Calculated properties

In the lab, Ag3AsS3 (R3c) shows a = 10.79, c = 8.69 Å (proustite). DFT (PBEsol) predicts that Ag3AsS3 (R3c) has a lattice constant a of 10.63 Å and a lattice constant c of 8.783 Å. DFT (PBE) predicts that As substituting for Se (next to 3 Al) in ZnAl2Se4 (Ama2) (12.5% As) has a lattice constant a of 8.052 Å, a lattice constant b of 7.856 Å, a lattice constant c of 11.16 Å, a mean distance from the doped site to its 3 nearest neighbours of 2.482 Å and a change in volume per atom of 1.242 %. DFT (PBE) predicts that Pb6S5Se (P-3m1) has a lattice constant a of 4.271 Å and a lattice constant c of 20.93 Å. PBE+D3(BJ) predicts that selenium-site bismuth (Bi(Se)) (site 2 of 7) in ordered WSe1.75Te0.25 (P3m1, #156) (substitution level 1/21) has a lattice constant a of 3.304 Å, a lattice constant c of 26.17 Å, a mean distance from the doped site to its 3 nearest neighbours of 2.875 Å and a change in volume per atom of 1.148 %. Measurements on SnAs (Fm-3m) find a = 5.725 Å (rock salt). DFT (PBE) predicts that rock-salt SnAs (Fm-3m) has a lattice constant a of 5.807 Å, a density of 6.567 g/cm³, a mean distance to the nearest neighbour of 2.904 Å and a mean distance from As to its 6 nearest neighbours of 2.904 Å. DFT (PBE) gives carbon-site phosphorus (P(C)) (site 1 of 2) in C1 Ge1 Si2 (P3m1, #156) (substitution level 1/8) a lattice constant a of 3.553 Å, a lattice constant c of 11.83 Å, a mean distance from the doped site to its 4 nearest neighbours of 2.350 Å and a change in volume per atom of 4.344 %. DFT (PBEsol) predicts that the strontium cadmium zinc arsenide SrCdZnAs2 (P3m1, #156) has a lattice constant a of 4.320 Å, a lattice constant c of 7.270 Å, a density of 5.869 g/cm³, a mean distance to the nearest neighbour of 2.722 Å and a shortest distance between two atoms of 2.616 Å. r2SCAN meta-GGA gives As4 Cd1 In6 Sb3 (P1, #1) (far configuration) a lattice constant a of 7.688 Å, a lattice constant b of 11.75 Å, a lattice constant c of 11.77 Å and a shortest distance between the two Cd atoms of 6.290 Å. DFT (PBE) gives In3GaAs4 (P-43m) a lattice constant a of 6.082 Å. r2SCAN+rVV10 gives SnPtS2Se2 (Pm) a lattice constant a of 5.688 Å, a lattice constant b of 3.698 Å and a lattice constant c of 6.369 Å. In experiments on HfSiO4 (I41/amd), a = 6.571, c = 5.972 Å (zircon-type tetragonal, ceramic, 300 K, X-ray diffraction) and the density is 7 g/cm³ (hafnon, zircon type). DFT (PBE) predicts that HfSiO4 (I41/amd) has a lattice constant a of 6.621 Å, a lattice constant c of 6.006 Å, a density of 6.826 g/cm³, a mean distance to the nearest neighbour of 1.720 Å and a shortest distance between two atoms of 1.639 Å. DFT (PBE) predicts that a (10-10) film of Ti (about 13 Å thick) has a lattice constant a of 2.940 Å, a lattice constant b of 4.652 Å, a mean distance to the nearest neighbour of 2.846 Å and a height between the outermost atoms of 10.83 Å. DFT (PBE) predicts that oxygen-site nitrogen (N(O)) (site 3 of 5) in hafnium tungsten oxide HfWO5 (Pm, #6) (+2% biaxial strain in the (100) plane (indexed on the ordered cell), 5% N doping) has a lattice constant a of 3.904 Å, a lattice constant b of 3.902 Å, a lattice constant c of 6.794 Å, a mean distance from the doped site to its 2 nearest neighbours of 1.899 Å and a change in volume per atom of 0.126 %. DFT (PBEsol) predicts that a slab model of the (10-10) surface of ordered Ga0.5Al0.5 (slab thickness ca. 8 Å, Miller indices {211} referred to the underlying cubic lattice) has a lattice constant a of 2.866 Å, a lattice constant b of 14.32 Å, a mean distance to the nearest neighbour of 2.761 Å and a height between the outermost atoms of 7.266 Å. DFT (PBEsol) predicts that gallium-site zinc (Zn(Ga)) in scandium indium gallium nitride ScInGaN3 (P3m1, #156) (substitution level 1/4) has a lattice constant a of 3.169 Å, a lattice constant c of 7.629 Å, a mean distance from the doped site to its 6 nearest neighbours of 2.221 Å and a change in volume per atom of 0.377 %. DFT (PBEsol) gives N substituting for O in MnP2O6 (P-31m) (1 in 18) a lattice constant a of 4.509 Å, a lattice constant c of 4.554 Å, a mean distance from the doped site to its 2 nearest neighbours of 1.706 Å and a change in volume per atom of -2.325 %.